formula; space group; system; method; remark; result; lab value
Pd2Ca3As4; C2/m, monoclinic; -; HISS; doubtful; density of states within about 0.4 eV of the Fermi level 0.255 states/eV per atom; -
Zn2MgS2Se (010) surface; Imm2, orthorhombic; t_film = 11.8 Å; DFT-LDA; -; ionization potential 6.17 eV; -
PtSn2Hf2Se10; -; substitutional As on the Se site (AsSe) (site 3 of 10) in a sheet, 5% As-doped; vdW-DF-C09; -; largest spin moment on one atom 0.211 μB; -
Y2GeMoO8; I-4, tetragonal; -; r²SCAN+D3(BJ); -; formation energy -2.95 eV per atom; -
RhCs3F6; R-3, rhombohedral; neutral F monovacancy (VF), calculated in a cell of 30 atoms; mBJ; -; "net spin moment of the cell 1 μB; largest spin moment on one atom 0.814 μB"; -
CaRhSn2; Cmcm; (001) surface, 14.9 Å film; r²SCAN; -; "mean distance to the nearest neighbour 2.754 Å; distance between the film's outermost nuclei 14.06 Å; shortest distance between two atoms 2.634 Å"; -
Y2SiS; I4_1/amd, tetragonal; -; vdW-DF; -; volume 24.0 Å³ per atom; -
Ni4Pd (100) surface; C2/m, monoclinic; t_film = 3.6 Å; PET-OMat-S (machine-learned potential); -; surface energy 1.98 J/m²; -
TaNa2RbSe4 (100) surface; I-42m, tetragonal; t_film = 7.5 Å; r²SCAN+D3(BJ); -; ionization potential 6.10 eV; -
Al15Cd4GeAs16S4; R3m, rhombohedral; -; HSE; doubtful; "computed widest gap near the Fermi level 1.137 eV; largest spin moment on one atom 0.029 μB"; -
Ru4CoAl5; P4/mmm; (110) surface, 6.3 Å film; r²SCAN+rVV10; -; "density of states within about 0.2 eV of the Fermi level 0.724 states/eV per atom; spin polarisation near the Fermi level -21.16 %; largest spin moment on one atom 1.401 μB"; -
HgGeS (11-20) surface; P3m1, trigonal; t_film = 7.1 Å; HSE; -; computed smallest direct gap 1.745 eV; -
beta-bismuth niobate; -; -; DFT-LDA; -; "computed widest gap near the Fermi level 2.600 eV; computed gap between filled and empty levels 2.600 eV"; band gap = 3.36 eV (powder, diffuse reflectance)
GaNiTa; P-62m, hexagonal; -; PBEsol+DMFT; -; computed band gap 0.00 eV; -
Ti2As (001) surface; Pnma, orthorhombic; t_film = 12.2 Å; HSE; -; work function 4.07 eV; -
LaBa3O4; C2/m, monoclinic; -; r²SCAN; -; shortest distance between two atoms 2.500 Å; -